## HgZn3S4 (Cm), (010) surface, 9.6 Å film
PBEsol+D3(BJ) results
VBM depth below vacuum: 6.0 eV

## MgZnTe₂ (P3m1, no. 156), In replacing Zn (In_Zn), biaxial ε∥ = -0.8% on (0001), 11.1% In
PBEsol results
unit-cell edge length a: 4.365 Å
lattice constant c: 7.414 Å
mean distance between the dopant and its 4 nearest neighbours: 2.896 Å
ΔV_atom/V_atom: 0.984 %

## ScIn₂AlN₄ (C2/m, no. 12), neutral Sc vacancy (V_Sc), 32-site supercell
PBE results
remark: doubtful: the moment doesn't fit the electron count, so bands are partly filled on this k-mesh
computed largest energy gap near the Fermi level: 1.516 eV
computed energy gap between occupied and unoccupied states: 0.000 eV

## Li₂AuGa (F-43m, no. 216)
r2SCAN results
unit-cell edge length a: 6.162 Å
lab value: a = 6.188 Å (diffraction)

## InAlBN₃ (Cm, no. 8), neutral antisite In on the Al sublattice (In_Al) (site 1 of 2), relative to the pure elements, supercell of 36 atoms
PBEsol results
defect formation enthalpy ΔHf: 3.7 eV

## CuFe (R-3m)
PBEsol results
unit-cell edge length a: 2.486 Å
lattice constant c: 12.62 Å
crystal density: 8.803 g cm⁻³
average distance from each atom to its closest neighbor: 2.486 Å
shortest interatomic distance: 2.486 Å

## alpha-NaVO₃ (001) (C2/c, no. 15), 8.4 Å thick film
CHGNet 0.3.0 (machine-learned potential) results
surface formation energy: 0.3 J m-2

## 4H-SiC (P63mc), (10-10) surface, 5.3 Å film, hydrogen-capped
PBEsol+D3 results
VBM depth below vacuum: 5.1 eV